Ga₄Al₂P₅Sb [Cm], biaxially strained by -0.8% in the (010) plane by PBEsol (remark: doubtful) -> electron band mass 0.37 m0
Sc₂CF₂ [P3̄m1] by HSE06 -> calculated minimum vertical band gap 2.365 eV
wurtzite CdSe [P63mc] by LDA -> average volume per atom 27.8 Å^3/atom; vs measured: volume = 28.05 Å³/atom (diffraction)
Cd₂Hg₂Cl₃I₅ [Pmm2], +3% biaxial (001) strain at constant perpendicular cell length by PBE+D3(BJ) -> calculated minimum vertical band gap 1.208 eV
ZrSi₂O₆ [C222], biaxially strained by -3% in the (100) plane by rigid-ion Morse (force field) -> average volume per atom 17.2 Å^3/atom
Al2PAs [R3m], on the lattice of Ga2PAs by HSE06+D3(BJ) -> calculated bandgap energy 2.04 eV
lithium gallium oxide (LiGaO₂) [P4mm] by HSEsol -> calculated minimum vertical band gap 2.221 eV; vs measured: LiGaO2 (orthorhombic, Pna21): band gap = 5.6 eV
hexagonal tungsten carbide, shear strain of +1.2% between the [11̄00] and [112̄0] directions by PBEsol -> softest optical mode frequency at q = 0 (negative if unstable) 591.0 1/cm
WMoO₆ [P4/n] by PBEsol -> unit-cell parameter a 5.211 Å, c-axis lattice parameter 7.941 Å, volumetric mass density 5.788 g/cm3, mean distance to the closest neighbouring atom 1.816 Å, minimum distance from Mo to its nearest neighbors 1.731 Å, maximum distance from Mo to its first-shell neighbors 1.891 Å
Cd2Zn2S3Te [P3m1] by PBE+D3(BJ) -> average volume per atom 24.2 Å^3/atom
PdNi₃Ag₂Sn₂ [Pm], +1.5% biaxial (010) strain at constant perpendicular cell length by PBE -> mean distance to the closest neighbouring atom 2.703 Å, minimum distance from Pd to its nearest neighbors 2.738 Å, maximum distance from Pd to its first-shell neighbors 3.217 Å
Zn₂SeTe [R3m], biaxially strained by +1% in the (0001) plane by HSE06@PBE -> calculated bandgap energy 1.40 eV; vs measured: unstrained ZnSe0.5Te0.5 (alloy, F-43m): band gap = 2.3 eV
CoZnV₂O₇ [C2] by PBE+U -> largest on-site spin moment 2.670 Bohr magnetons
SiC₃ [P4̄m2] by GFN1-xTB (tight binding) -> average volume per atom 8.2 Å^3/atom
CuAlCr4S8 [F-43m], +1.5% biaxial strain in the (001) plane by PBE -> magnetic moment per atom 0.86 μB per atom
Sn5S7Se3 [P3m1], P3m1 order with 10% unlike pairs by r²SCAN+D3(BJ) -> E − E(P3m1 order, 30% unlike pairs) -1.226 meV atom⁻¹